| Compound | Symmetry | Case | observed | Method | Remark | Result |
|---|---|---|---|---|---|---|
| CsTlTiCl6 | No. 156 | - | - | DFT (PBEsol) | - | computed band gap E_g 2.18 eV |
| α-lithium oxide | - | - | volume = 8.18 Å³/atom (diffraction) | r2SCAN meta-GGA | - | volume 7.9 Å³ per atom |
| AlRh | C2/m | - | - | DFT (PBE) | - | DOS near E_F (about ±0.2 eV) 0.507 states/eV per atom; avg. Fermi velocity v_F 5.074 10⁵ m/s |
| Cd2Ti2P3Cl3 | No. 12 | under 3 GPa | - | PBE+D3(BJ) | - | volume 19.0 Å³ per atom |
| Ge5Si | No. 44 | +1.5% (001) biaxial strain, out-of-plane dimension fixed | - | r2SCAN meta-GGA | - | lowest zone-center optical phonon frequency (negative if imaginary) 87.03 cm-1 |
| Ca2AlTaO6 | P4/mmm | - | - | PBE0 | - | computed minimum direct band gap 4.396 eV |
| ordered GaSn0.75Si0.25 | No. 121 | - | - | DFT (PBEsol) | - | E_f 0.08 eV/atom |
| Y4Ni3O10 | No. 139 | - | - | PBE+U | - | E_f -2.60 eV/atom |
| SnSrZr2O6 | Amm2 | - | - | DFT (PBE) | - | E_f -2.87 eV/atom |
| cesium azide | No. 123 | - | - | HSE06@PBE | - | computed minimum direct band gap 5.111 eV |
| Zr2Nb4C3N3 | No. 156 | - | - | DFT (PBE) | - | E_f -0.99 eV/atom |
| Al5InSb6 | No. 157 | - | - | optB88-vdW | - | electron effective mass 0.16 m0 |
| YScAl4N6 | Cm | - | - | DFT (PBE) | - | electron effective mass 0.42 m0 |
| CaTi4P6O24 | No. 148 | uniaxially strained by +2.25% along [0001], zero transverse strain | - | PW91 | doubtful | electron effective mass 7.94 m0 |
| KAgPdBr4 | No. 47 | - | - | DFT-LDA | - | computed minimum direct band gap 0.835 eV |
| SnGe5N8 | R-3m | - | - | r2SCAN meta-GGA | - | volume 10.5 Å³ per atom |
| Bi5AsSe3Te3 | No. 156 | - | - | HSE06 hybrid DFT | doubtful: the step to a band edge, which was taken from another method's bands, may not hold here | computed band gap E_g 0.00 eV |
| AgCuO | No. 67 | under uniaxial strain of +2% in the [001] direction | - | DFT (PBE) | - | volume 16.1 Å³ per atom |
| Lu2AgTl | Fm-3m | at 3 GPa | - | PET-MAD-S 1.6 (machine-learned potential) | without LO-TO splitting | top zone-centre optical mode 113 cm-1 |
| ordered Hf0.5Zr0.25Ti0.25S2 | No. 10 | - | - | GLLB-SC | - | hole eff. mass (directional harmonic avg.) 0.643 m0 |
| In2GaAl3N6 | No. 8 | - | - | DFT (PBE) | - | volume 12.5 Å³ per atom |
| cubic lanthanum aluminate | No. 221 | -2% biaxial strain parallel to (111) | unstrained LaAlO3 (R-3c): band gap = 5.6 eV (single crystal, optical measurement) | GW (G0W0 from PBEsol) | - | computed band gap E_g 4.87 eV |
| AlW | No. 65 | keeping the TiW lattice | - | MACE-MPA-0 (machine-learned potential) | - | lowest zone-center optical phonon frequency (negative if imaginary) -91.05 cm-1 |
| CuIn | No. 166 | - | - | DFT (PBE) | - | mass per unit volume 8.021 g/cc; mean nearest-neighbour distance 2.795 Å; lattice parameter a 3.181 Å; unit cell dimension c 12.64 Å; minimum distance from Cu to any other atom 2.795 Å |